crystal & symmetry & system & theory & remark & highest phonon wavenumber at q = 0 (without LO–TO splitting) [1/cm] & measured \\
\hline
W3Sn & Pm-3n, #223 & - & r2SCAN meta-GGA & without LO-TO splitting & 222 & - \\
TaAlN & P4/nmm, #129 & - & r2SCAN meta-GGA & without LO-TO splitting & 640 & - \\
Ti2PdNi3Al2 & P-4m2, #115 & - & MACE-MPA-0 (machine-learned potential) & without LO-TO splitting & 295 & - \\
InSe & C2/m, #12 & -3% uniaxial deformation along [001] & vdW-DF2 & without LO-TO splitting & 188 & unstrained InSe (gamma (layered), R3m): highest zone-centre phonon = 227 cm⁻¹ (Raman) \\
LiTaIrIn & F-43m, #216 & - & DFT (PBEsol) & without LO-TO splitting & 411 & - \\
La4AlGa3 & Cm & - & DFT (PBEsol) & without LO-TO splitting & 287 & - \\
Heusler NbCo2Al & Fm-3m & +4.5% shear strain between [001] and [110] & PET-OMat-S (machine-learned potential) & without LO-TO splitting & 327 & - \\
VCo & Pm-3m & - & DFT-LDA & without LO-TO splitting & 194 & - \\
MoNi5 & P-62m & - & PET-OMat-S (machine-learned potential) & without LO-TO splitting & 287 & - \\
CaMgC4 & Cmmm, #65 & - & PET-MAD-S 1.6 (machine-learned potential) & without LO-TO splitting & 1972 & - \\
Ti2Bi & I4/mmm & - & DFT-LDA & without LO-TO splitting & 285 & - \\
Cd3Hg2S4Te & Imm2 & -1.5% biaxial strain in the (100) plane & PET-MAD-S 1.6 (machine-learned potential) & without LO-TO splitting & 274 & - \\
Mg3SnS4 & P4/mmm, #123 & - & PET-OMAD-S (machine-learned potential) & without LO-TO splitting & 297 & - \\
Hg3Zn2Te5 & I-4m2, #119 & +2.4% uniaxial deformation along [001] & PET-OMAD-S+D3(BJ) (machine-learned potential) & without LO-TO splitting & 193 & - \\
NbMo3S2Se6 & P3m1, #156 & - & r²SCAN+D3(BJ) & without LO-TO splitting & 431 & - \\
Ta2Ru3VN6 & P-6m2 & - & PET-OMat-S (machine-learned potential) & without LO-TO splitting & 638 & - \\
GaBPSb & I212121, #24 & - & r2SCAN meta-GGA & without LO-TO splitting & 610 & - \\
InAl2CNO & R-3m, #166 & - & r2SCAN meta-GGA & without LO-TO splitting & 708 & - \\
Sr2K2NiO2S2 & I4/mmm, #139 & using the Sr2K2NiO2Se2 cell parameters & DFT (PBEsol) & without LO-TO splitting & 350 & - \\
NbRuIrCo & Pmmm, #47 & +1.6% biaxial strain parallel to (001), zero out-of-plane strain & HSE06 hybrid DFT & without LO-TO splitting & 214 & - \\
RbSnH & P21/m, #11 & - & PBEsol+SOC & without LO-TO splitting & 1485 & - \\
Ge5Si2C & Cmm2, #35 & at p = 16 GPa & DFT-LDA & without LO-TO splitting & 712 & - \\
LiCdPTe4 & I-4, #82 & - & BEEF-vdW & without LO-TO splitting & 331 & - \\
TaAu & Cmcm & on the lattice of TaPt & DFT (PBEsol) & without LO-TO splitting & 200 & - \\